MoNi4 (space group I4/m), +0.75% uniaxial strain along [110] by PET-OMat-S (machine-learned potential) => volume per atom 11.6 Å³/atom; vs lab value: unstrained MoNi4 (I4/m): volume = 11.66 Å³/atom (diffraction)
YB6 (yttrium hexaboride) (space group Pm-3m), +1% uniaxial strain along [111] by PET-MAD-S 1.6 (machine-learned potential) => total energy per atom referenced to zero strain 0.405 meV/atom, uniaxial normal stress (compression negative) 1.320 GPa